With PBE, we obtain for disodium selenate (space group Fddd, orthorhombic) (+2.4% uniaxial strain along [001]) a calculated smallest direct gap of 3.439 eV.

Calculations on VSnSe4 (space group P3m1, trigonal) (-2% biaxial strain in the (0001) plane) with PBE+D3(BJ) yield a strain perpendicular to the (0001) plane of 2.232 %.

Calculations on Pb2SiGeO8 (space group Pm, monoclinic) with SevenNet-l3i5+D3(BJ) (machine-learned potential) yield a polycrystalline shear modulus in the Voigt-Reuss-Hill approximation of 75.10 GPa and a VRH Young's modulus of 191.0 GPa.

Calculations on Ge3Si3N8 (space group R3, rhombohedral) with PBEsol yield a crystallographic density Dx of 4.712 g/cm³, an average distance from each atom to its closest neighbor of 1.765 Å, an a-axis length of 9.374 Å, a c-axis lattice parameter of 5.755 Å and a mean Ge-site bond distance (CN = 4) of 1.834 Å.

Calculations on beta-trilithium vanadate (+0.8% uniaxial strain along [010]) with SevenNet-0 (machine-learned potential) yield a volume per atom of 11.2 A^3/atom. In experiments on unstrained Li3VO4 (Pmn21), the volume is 10.65 Å³/atom (diffraction).

Calculations on half-Heusler NiMnSb with r2SCAN yield a DOS near EF (about ±0.2 eV) of 0.246 states/eV per atom, an average band velocity magnitude at EF of 8.381 10⁵ m/s, a spin polarization around the Fermi energy of 76.64 % and a maximum local spin moment of 3.782 μ_B. Experimentally, NiMnSb (F-43m) has an ordered moment of 3.85 μB (for Mn, XMCD sum rules).

With PET-OMAD-S (machine-learned potential), we obtain for Na4AsBr (space group I4/mmm, tetragonal) (remark: without LO-TO splitting) a maximum zone-center phonon frequency (no LO-TO splitting) of 201 cm-1.

With HSE06@PBE, we obtain for Hf3ZrO8 (space group P-42m) (-1.5% biaxial strain in the (001) plane) a calculated smallest direct gap of 6.562 eV.

With Stillinger-Weber (force field), we obtain for Hg2Cd2S3Se (space group P3m1, trigonal) a bulk modulus B0 of 63 GPa.

With r2SCAN, we obtain for manganous sulfide (space group R-3m, rhombohedral) a bulk modulus B0 of 83 GPa. In experiments on MnS (alabandite, Fm-3m), the bulk modulus is 72 GPa (powder, isothermal, static compression).

Calculations on Au4C2Ge (space group R3m) with SCAN yield a DOS near EF (about ±0.2 eV) of 0.405 states/eV per atom.

With PBE, we obtain for NaTlZn2F6 (space group Pmm2, orthorhombic) a lowest optical-branch frequency at the BZ center (negative for an imaginary mode) of 55.80 cm-1.

Calculations on BaSrZr2O6 (space group Amm2) (-0.5% biaxial strain in the (001) plane) with rigid-ion Morse (force field) (remark: doubtful) yield a volume per atom of 14.5 A^3/atom.

With PBEsol, we obtain for ScYAl2As4 (space group I4/mmm, tetragonal) a DOS near EF (about ±0.2 eV) of 0.257 states/eV per atom.

With r2SCAN, we obtain for Pb4S2SeTe (space group Pm, monoclinic) a hole conductivity effective mass (directional harmonic mean) of 0.212 m₀.

With PBEsol, we obtain for Na2Zn2O3 (space group P2_1/c, monoclinic) (-2.4% biaxial strain in the (100) plane) a hole conductivity effective mass (directional harmonic mean) of 0.667 m₀, an E(ε) − E(0) of 6.384 meV atom⁻¹ and a mean in-plane stress (negative in compression) of -2.839 GPa.